First-principles data

Within non-SCC DFTB (tight binding), SiO2 in P6422 is found to have a V/N of 13.0 A^3/atom. In experiments on it, the volume is 13.23 Å³/atom (diffraction).
WPtS₂Se₂ in C2/m was studied in r2SCAN+rVV10, where its V/N equals 20.6 A^3/atom.
ReCoCuPb in F4̄3m was studied in PBEsol, where its V/N equals 14.6 A^3/atom.
Si₂C₃ in I4̄m2 (uniaxial strain ∥ [001]: +1.2%) was studied in CHGNet 0.3.0 (machine-learned potential), where its V/N equals 9.5 A^3/atom.
W₄SSe₇ in P3m1 was studied in GFN1-xTB (tight binding), where its V/N equals 18.6 A^3/atom.
Within PET-OMat-S (machine-learned potential), AlB3N4 in P-4m2 is found to have a V/N of 7.0 A^3/atom.
In₂AlPSb₂ in C2/m (at 2 gigapascals) was studied in PET-MAD-S 1.6 (machine-learned potential), where its V/N equals 24.7 A^3/atom.
SiC2 in P-3m1 (+0.5% biaxial strain in the (0001) plane) was studied in Tersoff (force field), where its V/N equals 9.5 A^3/atom.
Within PBE, B2 ScRu in Pm3̄m (uniaxial strain ∥ [110]: +1.5%) is found to have a V/N of 16.6 A^3/atom. As measured, unstrained ScRu (Pm-3m) has a volume of 16.43 Å³/atom (diffraction).
osbornite (titanium mononitride) (+1.6% (111) biaxial strain) was studied in PET-MAD-S 1.6 (machine-learned potential), where its V/N equals 9.7 A^3/atom. In the lab, unstrained TiN (Fm-3m) shows a volume of 9.49 Å³/atom (diffraction).
Within PBEsol, YAl₂N₃ in P3m1 is found to have a V/N of 12.7 A^3/atom.
InCuO in Aem2 (uniaxial strain ∥ [100]: -1%) was studied in PBEsol, where its V/N equals 16.5 A^3/atom.
Within r²SCAN, WMoCo₅Ir in Amm2 is found to have a V/N of 12.1 A^3/atom.
Within MACE-MPA-0 (machine-learned potential), Ca2ZrTiO6 in Pmm2 is found to have a V/N of 14.3 A^3/atom.
MgGaAlSe4 in I-4 was studied in PET-MAD-S 1.6+D3(BJ) (machine-learned potential), where its V/N equals 25.0 A^3/atom.
Within PBEsol, rutile HfO2 in P42/mnm is found to have a V/N of 12.4 A^3/atom. As measured, HfO2 (P21/c) has a volume of 11.53 Å³/atom (diffraction).
Within GFN1-xTB (tight binding), SnSi₉C₂ in Cm (uniaxial strain ∥ [010]: -2%) is found to have a V/N of 18.2 A^3/atom.
trigonal selenium (+3% (0001) biaxial strain) was studied in rVV10, where its V/N equals 27.9 A^3/atom. Measurements on unstrained Se (P3121) find a volume of 26.10 Å³/atom (diffraction).
Within PBE, SrAs₂O₆ in P3̄1m is found to have a V/N of 13.0 A^3/atom.
Sc₂Ge₂Se₅ in P3̄m1 was studied in PBE+D2, where its V/N equals 23.0 A^3/atom.
Nb₄AlTe₈ in F4̄3m (-3% (111) biaxial strain) was studied in PET-OMAD-S (machine-learned potential), where its V/N equals 25.3 A^3/atom.
Within PBE, HgZnSe₂ in P3m1 is found to have a V/N of 27.4 A^3/atom.
Within PBEsol, PbSi3Ge4 in P3m1 is found to have a V/N of 23.5 A^3/atom.
Within LDA, ZrV3N4 in Pm-3m is found to have a V/N of 9.3 A^3/atom.